| Crystal | Space group | System | experimental value | Theory | Average volume per atom [Å³ per atom] |
|---|---|---|---|---|---|
| cadmium pyrotantalate | Fd-3m, cubic | +3% equibiaxial strain in (110) | unstrained Cd2Ta2O7 (Fd-3m): volume = 12.71 Å³/atom (diffraction) | PBEsol | 13.3 |